{"formula": "AuNbTi2", "sg": "P4/mmm", "xc": "DFT-HSE06", "volume [Å³ per atom]": 17.0}
{"formula": "HfO4Sn", "sg": "Pmmm", "xc": "DFT (LDA)", "volume [Å³ per atom]": 12.2}
{"formula": "MgP2Rb4", "sg": "R-3m", "xc": "HSEsol", "volume [Å³ per atom]": 39.7}
{"formula": "MoAlSi", "sg": "P3212", "xc": "DFT-PBEsol", "volume [Å³ per atom]": 14.1}
{"formula": "CaLa2Cu", "sg": "R-3m", "xc": "DFT-HSE06", "volume [Å³ per atom]": 34.9}
{"formula": "OTa6", "sg": "C2/m", "case": "(001) plane strained biaxially by +2.4%", "xc": "DFT-PBEsol", "volume [Å³ per atom]": 16.4}
{"formula": "Ge2SSe3Sn2", "sg": "R3m", "case": "+1.5% uniaxial strain parallel to [11-20]", "xc": "DFT-r2SCAN", "volume [Å³ per atom]": 25.4}
{"formula": "Al3NiTa2", "sg": "R-3m", "xc": "DFT (LDA)", "volume [Å³ per atom]": 14.2}
{"formula": "CuGeHf2", "sg": "P4/mmm", "xc": "DFT-PBEsol", "volume [Å³ per atom]": 16.9}
{"formula": "BrCl2CsSn", "sg": "Cm", "xc": "PBEsol+D3", "volume [Å³ per atom]": 34.2}
{"formula": "TlInSeCl6", "sg": "I-4", "xc": "DFT-r2SCAN", "volume [Å³ per atom]": 27.1}
{"formula": "AsCsHNa", "sg": "P3m1", "xc": "DFT (LDA)", "volume [Å³ per atom]": 26.1}
{"formula": "MgPb2S2Se", "sg": "I4/mmm", "xc": "DFT-r2SCAN", "volume [Å³ per atom]": 24.9}
{"formula": "Al5GaP6", "sg": "P-4m2", "xc": "GFN1-xTB (tight binding)", "volume [Å³ per atom]": 21.6}
{"formula": "Cr3Si-type Nb3Si", "case": "+0.5% uniaxial strain parallel to [110]", "xc": "DFT (LDA)", "volume [Å³ per atom]": 16.0, "experiment": "unstrained Nb3Si (Pm-3m): volume = 18.79 Å³/atom (diffraction)"}
{"formula": "Al4AsSb3", "sg": "Pmm2", "xc": "DFT-r2SCAN", "volume [Å³ per atom]": 27.7}